First-principles data

Formula; Symmetry; System; Method; Result; experiment
monoclinic LiSrBO3; P21/c, No. 14; -; vdW-DF2; "unit-cell parameter a 6.697 Å; unit-cell parameter b 6.741 Å; c-axis length 7.927 Å; β 123.45 degrees"; a = 6.476, b = 6.684 Å (diffraction, on the paper's own axes)
smithsonite (zinc(II) carbonate); R-3c, No. 167; -; HSE06+D3; computed min. direct gap 6.89 eV; -
orthorhombic perovskite NaOsO3; -; -; optB86b-vdW; "unit-cell parameter a 5.389 Å; unit-cell parameter b 7.574 Å; c-axis length 5.326 Å"; a = 5.383, b = 7.576, c = 5.324 Å (powder, X-ray diffraction at ambient conditions, on the paper's own axes)
tetragonal barium tungsten oxide; -; -; r2SCAN0; bulk modulus 65 GPa; bulk modulus = 57 GPa
monoclinic WAl4 intermetallic; Cm, No. 8; -; SCAN; formation enthalpy -0.2 eV per atom; -
BiMn2O5; Pbam; -; PBEsol, at 300 K with vibrations, on the crystal relaxed again in that; V/N 12 A^3/atom; volume = 11.59 Å³/atom (diffraction)
Bi2ZnB2O7; Pba2; -; r²SCAN; bulk modulus 103 GPa; -
hexagonal Bi2Ge3O9; P63/m, No. 176; -; rev-vdW-DF2; bulk modulus 50 GPa; -
orthorhombic stannous selenide; Pnma, No. 62; -; optB86b-vdW, Reuss's bound, as under hydrostatic pressure; bulk modulus 31 GPa; bulk modulus = 39.8 GPa (GeS-type orthorhombic (Phase I), powder, 300 K, EOS fit to synchrotron XRD P-V data)
A-type dicerium trioxide; -; -; vdW-DF2; "unit-cell parameter a 3.942 Å; c-axis length 6.304 Å"; a = 3.893, c = 6.069 Å
orthorhombic NaV2O5 (sodium vanadium oxide); Pmmn, No. 59; -; r2SCAN0; computed min. direct gap 2.43 eV; optical gap = 0.9 eV (single crystal, 300 K, ellipsometry)
K2Zn(CN)4; Fd-3m; -; r²SCAN; "rigidity modulus μ of the isotropic aggregate 4.27 GPa; E_iso 11.9 GPa; effective isotropic Poisson ratio 0.392; C11 26.1 GPa; C12 14.5 GPa; C13 14.5 GPa"; -
trigonal EuMg2Sb2 (europium magnesium antimonide); P-3m1, No. 164; -; r2SCAN+rVV10; m_spin(Eu) 6.92 μB; -
EuZn2P2; P-3m1; -; PBE0; "unit-cell parameter a 4.086 Å; c-axis length 7.004 Å"; a = 4.086, c = 7.006 Å (single crystal, 293 K, single-crystal XRD)
orthorhombic elemental iodine; -; -; r2SCAN+rVV10; computed Eg 1.1 eV; band gap = 1.3 eV
LiIO3; P63; -; HSE06+D3; computed Eg 5.1 eV; optical gap = 4.0 eV (single crystal, approximate one-photon absorption edge)
hexagonal Co2Al5 intermetallic; P63/mmc, No. 194; -; MS2; "P-wave velocity 7.56 km s⁻¹; S-wave velocity VS 4.46 km s⁻¹; ΘD 617 K"; Debye temperature = 601 K (single crystal, calorimetric, relaxation calorimetry)
germanium (Ge); -; -; rev-vdW-DF2; unit-cell parameter a 5.726 Å; a = 5.658 Å (diamond, table headed low temperature)
cementite (Fe3C); Pnma; -; rVV10; "rigidity modulus μ of the isotropic aggregate 64.1 GPa; E_iso 174 GPa; effective isotropic Poisson ratio 0.358; C11 352 GPa; C12 155 GPa; C13 123 GPa"; shear modulus = 74 GPa (laser ultrasonics at room temperature), Young's modulus = 196 GPa (cementite, polycrystal), Poisson's ratio = 0.361 (cementite)
hexagonal cadmium(II) selenide; -; -; r2SCAN0; "C33 86.2 GPa; C44 14.1 GPa; C66 15.7 GPa"; C33 = 83.55 GPa (hexagonal, single crystal, 298 K), C44 = 13.17 GPa (single crystal, 298 K), C66 = 14.3 GPa (hexagonal, 298 K, ultrasound)
tetragonal Na3SbS4; P-421c; -; BLYP; computed Eg 1.8 eV; -
orthorhombic lithium metagermanate (Li2GeO3); Cmc21, No. 36; -; r²SCAN; "unit-cell parameter a 9.602 Å; unit-cell parameter b 5.461 Å; c-axis length 4.862 Å"; a = 9.634, b = 5.481, c = 4.843 Å (diffraction, on the paper's own axes)
zinc aluminate spinel; Fd-3m, No. 227; -; PBE+D3; formation enthalpy -2.7 eV per atom; formation enthalpy = -2067 kJ/mol, or -3.06 eV/atom (cubic)
L12 ErPt3; -; -; GGA-PBE; unit-cell parameter a 4.099 Å; a = 4.052 Å (X-ray powder diffraction)
tetragonal lead(II) titanate; P4mm, No. 99; on the r2SCAN structure; r2SCANh; computed min. direct gap 3.96 eV; -
Ta2AlC MAX phase; -; -; MS2; "C33 348 GPa; C44 166 GPa; C66 119 GPa"; -
2MC-Sb5O7I; -; on the r2SCAN+rVV10 structure; LAK; computed min. direct gap 3.15 eV; optical gap = 3.3 eV (2MC, single crystal, 298 K, optical absorption edge)
marcasite-type osmium diphosphide; -; -; GGA-PBEsol; unit-cell parameter b 5.889 Å; a = 5.101, b = 5.902, c = 2.918 Å (diffraction, on the paper's own axes)
pyrite ferrous disulfide; -; -; GGA-PBEsol; unit-cell parameter a 5.323 Å; a = 5.417 Å (pyrite)
aluminium antimonide (AlSb); -; -; optB86b-vdW; "C33 79.5 GPa; C44 37.6 GPa; C66 37.6 GPa"; C44 = 40.76 GPa (single crystal, 298 K)
α-dysprosium sesquisulfide; -; -; optB88-vdW; "unit-cell parameter a 7.295 Å; unit-cell parameter b 3.880 Å; c-axis length 15.170 Å"; a = 10.609, b = 3.864, c = 10.429 Å (diffraction, on the paper's own axes)
tetragonal Na3MoO4Cl; P4/nmm, No. 129; on the r2SCAN structure; r2SCAN0; computed Eg 7.0 eV; -